Calculated properties

1. olivine-type magnesium thioaluminate: r2SCAN+rVV10 lattice thermal conductivity along the most conductive direction at room temperature (BTE, r2SCAN) 7.94 W/(m K)
2. HfTiO4 (P21212): a fit to the RPA's screening (on r2SCAN's bands) inverse screening length μ 1.46 Å⁻¹
3. discandium trisulfide(012) (Fddd): DFT-r2SCAN specific surface energy 0.68 J/m²
4. PdSbAs (P213): DFT-r2SCAN modulus of rigidity 47 GPa, modulus of elasticity 123 GPa
5. Hf3TaAl2C2 (P3m1): DFT-r2SCAN modulus of rigidity 119 GPa, modulus of elasticity 286 GPa
6. LaAsP4 (P21/m): DFT-r2SCAN modulus of rigidity 30 GPa, modulus of elasticity 77 GPa
7. La4O4Se3 (Amm2): r2SCAN+rVV10 B_0 84 GPa
8. Sc3SbSe2 (C2/c): anisotropic Eliashberg theory in r2SCAN Tc within anisotropic Migdal-Eliashberg theory at the r2SCAN level 1.0 K
9. V2O5 (Pnma): G0W0@r2SCAN computed minimum direct band gap (G0W0+SOC) 3.84 eV, computed G₀W₀+SOC gap difference E_g(direct) − E_g(fundamental) 0.14 eV
10. Ba5OS4 (R-3m): BSE on r2SCAN S K-edge linear dichroism 0.05 Mb, Bethe-Salpeter exciton binding energy E_b of the first S 1s absorption peak -2.8 eV
11. CdGa4Sb4Se (R3m): DFT-HSE06 lattice thermal conductivity (LTC) along the highest-LTC direction, HSE06-BTE, 300 K 13.09 W/(m K)
12. δ′-niobium(III) nitride: r2SCAN, from the Fermi surface average unscreened plasma frequency 3.10 eV [experimental value: NbN (Fm-3m): plasma energy = 10.6 eV (film, ellipsometry)]
13. Te2BrCl(40-1) (C2/m): r2SCAN+rVV10 specific surface energy 0.17 J/m²
14. Ba2PdSn6 (Amm2), (001) surface: DFT-r2SCAN specific surface energy 0.51 J/m²
15. Sr3TiNb4O15(010) (Pc): DFT-r2SCAN (remark: may be polar) specific surface energy 1.34 J/m²
16. Ag2MgSiTeS3(111) (Cm): DFT-r2SCAN specific surface energy 0.38 J/m²
17. GaAl4Sb5 (R3m), temperature: 300: Boltzmann equation in r2SCAN+rVV10 orientation-averaged phonon thermal conductivity at room temperature from r²SCAN Boltzmann transport calculations 37.68 W/(m K), smallest principal value of the lattice thermal conductivity tensor at room temperature from r²SCAN with van der Waals interactions 29.06 W/(m K), κ_L,max/κ_L,min (r2SCAN+vdW, 300 K) 1.44, r2SCAN+vdW average phonon linewidth-to-frequency ratio at room temperature 0.3 %, relative coherence contribution to the lattice thermal conductivity at room temperature (BTE, r2SCAN) 0.28 %
18. MgCdTe2 (P-4m2): full matrix elements in PBEsol, on HSE06's bands electron mobility μ_e (full matrix elements) 560 cm²/Vs
19. La3NbO7 (Cmcm): DFT-HSE06 total magnetic moment per atom 0.00 μ_B/atom
20. BiScSe2 (R-3m): r2SCAN+rVV10 B_0 58 GPa
21. rhombohedral ferric fluoride: Boltzmann equation in the hybrid HSE06 HSE06 coherence fraction κ_C/(κ_P + κ_C) at room temperature 13.51 %, mean fractional phonon linewidth ⟨Γ/ω⟩ at room temperature from HSE06 4.1 %
22. Fe3Co (P4/mmm): r2SCAN, from the optical spectrum conduction-electron plasma energy 6.32 eV
23. SrZr(BO3)2 (R-3): DFT-r2SCAN ΔH_f -3.17 eV atom⁻¹
24. K3Cu3As2 (R-3m): Boltzmann equation in r2SCAN mean phonon Γ/ω (r2SCAN, 300 K) 8.5 %